Computed values

MnAl5 (space group P-62m), +1.5% biaxial strain in the (0001) plane by vdW-DF3-opt1 (remark: without LO-TO splitting) => highest optical phonon frequency at Γ 404 cm^-1
Ni2Cu2Ge (space group P-3m1) by SevenNet-0 (machine-learned potential) (remark: without LO-TO splitting) => highest optical phonon frequency at Γ 278 cm^-1
CaTe3 (space group Aea2, #41) by MACE-MPA-0 (machine-learned potential) (remark: without LO-TO splitting) => highest optical phonon frequency at Γ 160 cm^-1
SnCd3SeTe3 (space group R3m, #160), in the Cd3ZnSeTe3 lattice by GGA-PBEsol (remark: without LO-TO splitting) => highest optical phonon frequency at Γ 188 cm^-1
Sr3BaO4 (space group Cmmm, #65) by r2SCAN meta-GGA (remark: without LO-TO splitting) => highest optical phonon frequency at Γ 442 cm^-1
V2CPb (space group P63/mmc), on the lattice of V2CSn by r2SCAN meta-GGA (remark: without LO-TO splitting) => highest optical phonon frequency at Γ 712 cm^-1
Bi2Si2O7 (space group C2/m, #12), at 6 GPa by GGA-PBEsol (remark: without LO-TO splitting) => highest optical phonon frequency at Γ 1016 cm^-1
Zn3HgTe4 (space group P3m1, #156) by GGA-PBEsol (remark: without LO-TO splitting) => highest optical phonon frequency at Γ 191 cm^-1
InSc2YN4 (space group Cmmm, #65), biaxial ε_∥ = +1%, (001) plane by PET-OMAD-S (machine-learned potential) (remark: without LO-TO splitting) => highest optical phonon frequency at Γ 612 cm^-1
BaSrPdGa (space group R3m) by HSE06 hybrid DFT (remark: without LO-TO splitting) => highest optical phonon frequency at Γ 163 cm^-1
Nb4Ta3 (space group I4/mmm, #139), biaxial ε_∥ = +1.5%, (110) plane by PET-OMat-S (machine-learned potential) (remark: without LO-TO splitting) => highest optical phonon frequency at Γ 193 cm^-1
Al7P5Sb2 (space group R3m) by PET-OMat-S (machine-learned potential) (remark: without LO-TO splitting) => highest optical phonon frequency at Γ 436 cm^-1
CaScLiS3 (space group C2/m) by PET-MAD-S 1.6 (machine-learned potential) (remark: without LO-TO splitting) => highest optical phonon frequency at Γ 431 cm^-1
Ta2Pt3 (space group I4/mmm) by r2SCAN meta-GGA (remark: without LO-TO splitting) => highest optical phonon frequency at Γ 188 cm^-1
Nb2NiO6 (space group C2/m, #12) by GGA-PBEsol (remark: without LO-TO splitting) => highest optical phonon frequency at Γ 820 cm^-1; vs experiment: Nb2NiO6 (columbite, orthorhombic, Pbcn): highest zone-centre phonon 882 cm⁻¹ (powder, 300 K, micro-Raman)
V3Ba2O9 (space group P21, #4), +1.5% [001] uniaxial strain by GGA-PBEsol (remark: without LO-TO splitting) => highest optical phonon frequency at Γ 909 cm^-1
Zn2MgSe3 (space group P3m1, #156) by GGA-PBEsol (remark: without LO-TO splitting) => highest optical phonon frequency at Γ 310 cm^-1
MgLiN3O6 (space group R3m, #160) by r2SCAN meta-GGA (remark: without LO-TO splitting) => highest optical phonon frequency at Γ 1442 cm^-1
InLuYO2 (space group I4mm, #107) by HSE06 hybrid DFT (remark: without LO-TO splitting) => highest optical phonon frequency at Γ 573 cm^-1
Pd2W (space group Immm, #71) by PET-MAD-S 1.6 (machine-learned potential) (remark: without LO-TO splitting) => highest optical phonon frequency at Γ 224 cm^-1
Al2Ir3Sc (space group P4/mmm, #123) by PET-MAD-S 1.6 (machine-learned potential) (remark: without LO-TO splitting) => highest optical phonon frequency at Γ 409 cm^-1
SiSSe (space group Ima2), -1% biaxial strain in the (010) plane by HSE06+D3 (remark: without LO-TO splitting) => highest optical phonon frequency at Γ 609 cm^-1
NbIr (space group P4/mmm), +1.6% biaxial strain in the (110) plane, other dimensions held by HSE06 hybrid DFT (remark: without LO-TO splitting) => highest optical phonon frequency at Γ 190 cm^-1
MgCd2Te3 (space group P-3m1) by GGA-PBEsol (remark: without LO-TO splitting) => highest optical phonon frequency at Γ 211 cm^-1
Zn2Ge2P3Bi (space group C2, #5) by r2SCAN meta-GGA (remark: without LO-TO splitting) => highest optical phonon frequency at Γ 360 cm^-1
RbK2LaBr6 (space group R3) by GGA-PBEsol (remark: without LO-TO splitting) => highest optical phonon frequency at Γ 161 cm^-1
CuIrHf (space group Cmcm, #63), biaxial ε_∥ = +1.6%, (010) plane by GGA-PBEsol (remark: without LO-TO splitting) => highest optical phonon frequency at Γ 223 cm^-1
NbVB8 (space group C2/m), at 12 GPa by GGA-PBEsol (remark: without LO-TO splitting) => highest optical phonon frequency at Γ 939 cm^-1
ZnCdMg2Te4 (space group Cm, #8), -0.75% [010] uniaxial strain by GGA-PBEsol (remark: without LO-TO splitting) => highest optical phonon frequency at Γ 265 cm^-1
RuTi2Si2 (space group Immm, #71), biaxial ε_∥ = +1.6%, (001) plane by HSE06 hybrid DFT (remark: without LO-TO splitting) => highest optical phonon frequency at Γ 473 cm^-1
Hg3CdS4 (space group R3m, #160), at 0.5 GPa by GGA-PBEsol (remark: without LO-TO splitting) => highest optical phonon frequency at Γ 292 cm^-1
Zn2Pt5Cu (space group I4/mmm) by PET-OMAD-S (machine-learned potential) (remark: without LO-TO splitting) => highest optical phonon frequency at Γ 223 cm^-1